At the r2SCAN+D3(BJ) level, Ga2InTeSe2 (P3m1) (-2% (0001) biaxial strain) shows a strain energy per atom of 7.594 meV/atom and an average of the two in-plane principal stresses (tension taken as positive) of -2.153 GPa.
According to SevenNet-l3i5 (machine-learned potential), AlScY2O6 (R-3) (ε_[0001] = +0.8%, uniaxial) has a volume of 12 A^3/atom.
According to HSE06+D3(BJ), C16H4Cl4Bi4 (P-1) (remark: doubtful) has a calculated band gap of 0.7 eV.
According to DFT (PBEsol), Ge2N2O (Imm2) (+1% (100) biaxial strain) has a total (electronic + ionic) dielectric constant of 8.
At the DFT (PBEsol) level, Hg2PbSeTe2 (I4/mmm) shows a lowest optical-branch frequency at the BZ center (negative for an imaginary mode) of 23.91 cm-1.
According to DFT (PBEsol), Fe3Si (Fm-3m) (-1.2% uniaxial strain along [001]) has a total magnetic moment per atom of 1.2 Bohr magnetons per atom. Experimentally, unstrained Fe3Si (Fm-3m) has a saturation moment per atom of 1.2 μB (saturation magnetization).
At the DFT (PBEsol) level, Cu2Ni5Ru (P-6m2) shows a ΔEf of 0.1 eV per atom.
At the r2SCAN meta-GGA level, Co9AgCu2 (P-1) (P-1 order with 50% unlike pairs) (remark: doubtful: it includes the strain energy of another functional's geometry) shows an energy per atom referenced to the C2/m atomic arrangement of 1.118 meV/atom.
At the PET-OMat-S (machine-learned potential) level, Sn3STe2 (C2/m) (cell parameters taken from Ge3STe2) shows a bulk modulus K of 72 GPa.
According to HSE03, Co5Cu (Cmmm) (+0.75% (100) biaxial strain) has a calculated band gap of 0.0 eV.
At the DFT (PBEsol) level, CuLi2PS4 (I-42m) shows a volume of 18 A^3/atom.
At the r2SCAN meta-GGA level, Cd5FeY (P4/mmm) ((110)-plane biaxial strain: +1.6%, cell clamped out of plane) (remark: not the ground state) shows a calculated band gap of 0.0 eV.
According to r2SCAN meta-GGA, Sn2Y (Cmcm) has a ΔEf of -0.7 eV per atom. Measurements on it find a formation enthalpy of -195 kJ/mol (give or take 0.043, at room temperature, by calorimetry).
According to PBEsol+DMFT, Hf3VO8 (Pm) has a maximum PM-phase persistent d-shell moment of 0.984 μ_B and a highest instantaneous on-site magnetic moment of the d electrons of 1.552 μ_B.
According to r2SCAN meta-GGA, Au2Se (Pn-3m) has an electron effective mass m* of 0.32 m_0.
According to vdW-DF-C09, Mg5AgIn (P4/mmm) has a ΔEf of -0.1 eV per atom.
At the HSE06 hybrid DFT level, Cd3Ag2Y2 (C2/m) (cell parameters taken from Y2Ag2Al3) shows an average DOS within approximately ±0.2 eV of the Fermi level of 0.567 states/eV per atom.
At the SevenNet-0 (machine-learned potential) level, Al4Pt2Ru (C2/m) (remark: without LO-TO splitting) shows a highest-frequency Γ mode without LO–TO splitting of 329 cm-1.
According to r2SCAN meta-GGA, GaCdSiN3 (Cc) has a volume of 12 A^3/atom.
According to HSE06 hybrid DFT, Mg6GeO8 (Fm-3m) (+1.6% (001) biaxial strain) has a density of 3.830 g/cc, a mean nearest-neighbour distance of 1.998 Å, a minimum first-shell coordination distance d_min of Mg of 2.073 Å, a largest Mg–ligand distance in the first coordination shell of 2.139 Å and a lattice strain perpendicular to the (001) planes of -1.051 %.
According to PET-OMat-S (machine-learned potential), Al3CuNi (Imm2) (remark: doubtful: it relaxed to a cell whose proportions differ from the given one's by over 8%) has a lowest optical-branch frequency at the BZ center (negative for an imaginary mode) of 122.8 cm-1.
At the GW (G₀W₀@r2SCAN) level, Ca2CdPBi (Cmc21) (-2.25% uniaxial strain along [100]) shows a calculated band gap of 0.9 eV.
According to PET-OMat-S (machine-learned potential), Zn2Sc2SiGe (P-6m2) has a lowest optical-branch frequency at the BZ center (negative for an imaginary mode) of 31.21 cm-1.
According to optB88-vdW, BiLa2Te (Cmme) (-0.75% (001) biaxial strain) has an average DOS within approximately ±0.4 eV of the Fermi level of 0.557 states/eV per atom.